When cubic C3 Hf4 N1 (Pm-3m) is calculated with DFT (r2SCAN), the formation energy from the elements is -1.45 eV atom⁻¹.
When ScInO3 (Pm-3m) is calculated with DFT-PBE, the cell volume per atom is 13.3 Å³ per atom.
When tetragonal Al2 Ni1 Ru1 (P4mm) (+1.5% uniaxial strain along [001], other dimensions held) is calculated with SevenNet-l3i5 (machine-learned potential), the E_strain is 2.092 meV atom⁻¹ and the σ_uniaxial (tensile > 0) is 3.366 GPa.
When BaNi2P2 (I4/mmm) (-1% biaxial strain in the (001) plane) is calculated with DFT-PBEsol, the cell volume per atom is 17.7 Å³ per atom.
We ran DFT (LDA) on SnGeS3Se (P1) (+1.5% biaxial strain in the (001) plane) and found that its E_strain is 0.422 meV atom⁻¹ and its mean in-plane stress (negative in compression) is 0.155 GPa.
When cubic Pt3Al (+3% uniaxial strain along [110]) is calculated with DFT-PBE, the cell volume per atom is 15.2 Å³ per atom.
We ran DFT-PBE on Ba2AlNbO6 (P4/mmm) and found that its lowest q = 0 optical phonon frequency ν_opt (minus sign if imaginary) is -91.79 cm⁻¹.
We ran DFT-PBEsol on t-Te (-1% biaxial strain in the (0001) plane) (remark: without LO-TO splitting) and found that its highest Γ-point phonon frequency is 125 cm⁻¹. In experiments on unstrained Te (P3221), the highest zone-centre phonon is 142 cm⁻¹ (Raman).
We ran DFT-PBEsol on orthorhombic Ge1 Pt2 Si1 (Pmc21) (+1.5% uniaxial strain along [100], other dimensions held) and found that its DOS near EF (about ±0.2 eV) is 0.236 states/eV per atom.
When trigonal Mo2 N3 Ti1 (P-3m1) is calculated with DFT-PBE, the DOS near EF (about ±0.4 eV) is 0.401 states/eV per atom, the arithmetic mean of the Voigt and Reuss shear moduli is 218.0 GPa, the Young's modulus (Voigt–Reuss–Hill average) is 533.6 GPa, the C11 is 540.2 GPa, the C12 is 172.3 GPa and the C13 is 194.6 GPa.
We ran hybrid DFT (HSE06) on a sheet of MoSe2 and found that its electron affinity is 3.64 eV.
We ran DFT-PBEsol on monoclinic In1 O7 Sc1 Si2 (C2) and found that its cell volume per atom is 11.8 Å³ per atom.